{"formula": "Mn2TaMoO6", "sg": "R3", "xc": "r2SCAN+U", "formation energy from the elements [eV per atom]": -2.43}
{"formula": "LiGaSnF₆", "sg": "R3, No. 146", "xc": "r2SCAN meta-GGA", "D_calc [g/cm3]": 4.23, "cohesive energy [eV per atom]": 4.20}
{"formula": "cuprostibite (Cu₂Sb)", "xc": "r2SCAN meta-GGA", "D_calc [g/cm3]": 8.53, "DOS at the Fermi level [per eV per atom]": 0.267, "observed": "density 8.339 g/cm³"}
{"formula": "Eu₄Be₃Si₅", "sg": "P6̄m2, No. 187", "xc": "r2SCAN meta-GGA", "D_calc [g/cm3]": 5.40, "formation energy ΔEcp relative to the most competing phases [meV atom⁻¹]": 5, "cohesive energy [eV per atom]": 4.16, "DOS at the Fermi level [per eV per atom]": 0.62}
{"formula": "α-ThSi2-type LaSi₂", "xc": "r2SCAN meta-GGA", "average volume per atom [Å3/atom]": 21.9}
{"formula": "Mg₅TeO₆(TeO₃)₂", "sg": "R3, No. 146", "xc": "r2SCAN+rVV10", "elastic shear modulus [GPa]": 40, "tensile modulus [GPa]": 98}
{"formula": "TlInBr₂", "sg": "R3̄m, No. 166", "xc": "r2SCAN meta-GGA", "average volume per atom [Å3/atom]": 36.9}
{"formula": "PbF₄", "sg": "I4/mmm, No. 139", "xc": "r2SCAN+rVV10", "D_calc [g/cm3]": 6.66, "formation energy ΔEcp relative to the most competing phases [meV atom⁻¹]": 33, "cohesive energy [eV per atom]": 3.40, "observed": "density 6.7 g/cm³, cohesive energy 3.02 eV per atom (heats of formation)"}
{"formula": "Ni9Mo2O16", "sg": "C2/m", "xc": "r2SCAN+U", "calculated Eg^dir [eV]": 1.60}
{"formula": "ScVW₂B₆", "sg": "Amm2, No. 38", "xc": "r2SCAN meta-GGA", "net spin moment [μB/atom]": 0.00}
{"formula": "Ni2Co2O5", "sg": "C2/m", "xc": "r2SCAN+U", "largest atom-resolved magnetic moment [μ_B]": 2.86, "volume magnetization μ0M [T]": 0.00}
{"formula": "BaCuScS₃", "sg": "Cmcm, No. 63", "xc": "HSE06 hybrid DFT", "calculated Eg^dir [eV]": 1.99, "observed": "optical gap 2.06 eV (at an unstated temperature, by diffuse reflectance, on a powder)"}
{"formula": "Bi4CdTe7", "sg": "P-3m1", "xc": "r2SCAN+rVV10", "remark": "the crystal is unstable", "negative of the reaction energy for O₂ uptake [eV per molecule]": 3.81}
{"formula": "Li₄MgCo₃O₈", "sg": "R3̄m, No. 166", "xc": "r2SCAN+U", "average volume per atom [Å3/atom]": 8.2}
{"formula": "Sr₂MnNbO₆", "sg": "C2/m, No. 12", "xc": "r2SCAN meta-GGA", "largest atom-resolved magnetic moment [μ_B]": 3.21, "volume magnetization μ0M [T]": 0.00, "magnetic energy difference ΔE = E_other − EFM (lowest-energy other order) [meV per magnetic atom]": -16}
{"formula": "Li₄YbAs₂", "sg": "R3̄m, No. 166", "xc": "r2SCAN+rVV10", "remark": "the magnetic order is undecided", "net spin moment [μB/atom]": 0.01}
{"formula": "Ba₂Rh₉Cd₂Zn₆", "sg": "R3̄m, No. 166", "xc": "r2SCAN meta-GGA", "D_calc [g/cm3]": 9.25, "formation energy ΔEcp relative to the most competing phases [meV atom⁻¹]": 101, "cohesive energy [eV per atom]": 3.65, "DOS at the Fermi level [per eV per atom]": 0.69}
{"formula": "YPd₆Tl", "sg": "Fm3̄m, No. 225", "xc": "r2SCAN meta-GGA", "bulk elastic modulus [GPa]": 142}
{"formula": "dolomite-type SrSn(BO₃)₂", "sg": "R3̄, No. 148", "xc": "DFT (PBE)", "net spin moment [μB/atom]": 0.00}
{"formula": "AlPO₄", "sg": "Fddd, No. 70", "case": "compare: structure", "xc": "DFT (PBE)", "band-gap energy calculated with the Perdew–Burke–Ernzerhof functional [eV]": 5.61, "observed": "AlPO4 (phase not stated): optical gap 8.1 eV"}
{"formula": "Sr₄Pt₅Ge₃", "sg": "R3, No. 146", "xc": "r2SCAN meta-GGA", "D_calc [g/cm3]": 8.66, "formation energy ΔEcp relative to the most competing phases [meV atom⁻¹]": 108, "cohesive energy [eV per atom]": 4.81, "DOS at the Fermi level [per eV per atom]": 0.50}
{"formula": "PbZn₃Ga₂O₈", "sg": "C2/m, No. 12", "xc": "r2SCAN meta-GGA", "bulk elastic modulus [GPa]": 168}
{"formula": "CdMn₂SnS₄", "sg": "Cmmm, No. 65", "xc": "r2SCAN meta-GGA", "formation energy from the elements [eV per atom]": -0.73}
{"formula": "NaPt₃B", "sg": "P6/mmm, No. 191", "xc": "r2SCAN meta-GGA", "elastic shear modulus [GPa]": 42, "tensile modulus [GPa]": 116}